PBEsol gives CdSnSe₂ [#123] a ΔH_f of -0.45 eV/atom. HSE06 gives WV₂C₂Si [#194] a computed energy gap of 0.00 eV. PET-OMat-S (machine-learned potential) predicts that In₅P₄Sb [#119] has a C44 of 34.12 GPa, a polycrystalline Poisson's ratio ν (Hill average) of 0.283, a Vickers hardness predicted by an empirical model of 3.996 GPa, a longitudinal sound velocity v_l (polycrystalline) of 4.262 km/s, a S-wave velocity of the polycrystalline material of 2.345 km/s and an elastic-constant Debye temperature T_D of 255.4 K. HSE06 gives Ta₂Mo₃C₂N₃ [#156] (remark: doubtful: it includes the strain energy of another functional's geometry) a ΔH_f of -0.58 eV/atom. PET-OMat-S (machine-learned potential) predicts that GaAlP₂ [#160] has a mean atomic volume of 20.9 A^3/atom. PET-OMAD-S (machine-learned potential) predicts that Sc₅AlN₆ [#10] (remark: without LO-TO splitting) has an ω_max(Γ) of 693 cm⁻¹. PET-OMAD-S (machine-learned potential) gives Ca₂SbI [#166] a frequency of the lowest Γ-point optical mode (negative values denote imaginary frequencies) of 48.90 cm⁻¹. SG4 predicts that mercury telluride [#216] ([111] axis strained by +2%, remaining dimensions unchanged) has a frequency of the lowest Γ-point optical mode (negative values denote imaginary frequencies) of 103.2 cm⁻¹. r2SCAN+D3(BJ)-ATM gives BaBeSnO₄ [#8] a mean high-frequency relative permittivity of 3.225 and an isotropically averaged refractive index n(λ → ∞) of 1.796. PET-OMAD-S (machine-learned potential) gives Mg₃Cu₂Pb [#123] a C44 of 19.49 GPa, a polycrystalline Poisson's ratio ν (Hill average) of 0.318, a longitudinal sound velocity v_l (polycrystalline) of 3.765 km/s, a S-wave velocity of the polycrystalline material of 1.945 km/s and an elastic-constant Debye temperature T_D of 245.2 K. PET-OMAD-S (machine-learned potential) predicts that Ta₃Mo₅ [#5] has a ΔH_f of -0.14 eV/atom. SevenNet-l3i5 (machine-learned potential) gives Co₂Sn₃ [#164] a mean atomic volume of 18.3 A^3/atom. PBEsol predicts that CsRbThPbS₄ [#10] (remark: without LO-TO splitting) has an ω_max(Γ) of 286 cm⁻¹. PBEsol gives Na₂Rh [#225] a density of electronic states g(E) within roughly 0.2 eV on either side of the Fermi level of 2.085 states/eV per atom, a mean Fermi speed of 1.182 10⁵ m/s, a degree of spin polarisation around E_F of -69.71 % and a maximum local spin moment of 0.676 μ_B. PBEsol gives AgZn₃InSe₅ [#1] (at the lattice parameters of AgZn₃InS₅) a frequency of the lowest Γ-point optical mode (negative values denote imaginary frequencies) of 13.57 cm⁻¹. MS-PBEl predicts that LiGaSe2 [P3m1] has a ΔH_f of -0.82 eV/atom. r2SCAN predicts that SnGeTe2 [Cm] has a ΔH_f of -0.14 eV/atom. MS-PBEl gives Sc3AsS2 [Immm] a mean atomic volume of 19.0 A^3/atom. LDA predicts that Hf₃TiCN₃ [#123] has a ΔH_f of -1.91 eV/atom. MS1 gives CaSn₄ [#139] a mean atomic volume of 30.2 A^3/atom. r2SCAN predicts that Au₂CuSn [#160] has a frequency of the lowest Γ-point optical mode (negative values denote imaginary frequencies) of 73.85 cm⁻¹. PBEsol gives Zr₂MoAu [#225] (ε_biax = +1% in the (001) plane) a density of electronic states g(E) within roughly 0.2 eV on either side of the Fermi level of 0.794 states/eV per atom, a mean Fermi speed of 4.022 10⁵ m/s, a ΔE vs. the undeformed cell of 2.015 meV atom⁻¹ and a mean in-plane normal stress in the tension-positive convention of 1.719 GPa. SCAN predicts that cubic perovskite potassium tantalate (+2.4% shear, axes [001] and [110]) has a computed E_g (direct) of 3.097 eV. Experimentally, unstrained KTaO3 (Pm-3m) has a smallest direct gap of 4.35 eV (single crystal, spectroscopic ellipsometry). HSEsol gives Al₃NAs₂ [#119] (under 16 GPa pressure) a computed energy gap of 1.49 eV.